First-principles data

r²SCAN predicts that Zr3Si2 (P4/mbm) has a bulk modulus of 138 GPa. r²SCAN predicts that double perovskite Sr2NdBiO6 has a volume of 16 Å³/atom. In experiments on Sr2NdBiO6 (P21/c), the volume is 15.40 Å³/atom (diffraction). r2SCAN, with faces that a learned potential relaxed and DFT didn't gives Li12SiCl16 (I-43m, #217) (face: (1 0 0)) a formation energy of a 5 nm particle, from slabs that a learned potential relaxed and DFT didn't of -1.868 eV per atom. r2SCAN+U predicts that ErY15Ni15ThO56 (R-3m) (remark: 4f moments left out) has a magnetic moment of 0.0 μB/atom. r2SCAN+rVV10 gives Ta4W2Re2O23 (R32, #155) a magnetic moment of 0.0 μB/atom. r2SCAN+rVV10 gives the (210) surface of La3GeC (Pm-3m) a surface energy of 0.9 J/m2. HSE06 predicts that skutterudite CoAs3 has a calculated band gap of 0.6 eV. As measured, it has a band gap of 0.25 eV (skutterudite, approximate). r2SCAN+U predicts that TlNi2GeVO7 (R-3, #148) has a formation energy of -1.7 eV/atom. r²SCAN predicts that MgWN2 (P-6m2, #187) has a bulk modulus of 277 GPa. r2SCAN+rVV10 gives Ba5As3O (I4/mcm, #140) a formation energy of -1.7 eV/atom. HSE06 predicts that LuO(OH) (Pnma, #62) has a calculated least direct gap of 5.57 eV. HSE06, as a correction to r2SCAN+rVV10 gives the (0001) surface of BiTiRuO6 (P312) an ionisation energy by HSE06 of 5.12 eV and an electron affinity by HSE06 of 3.77 eV.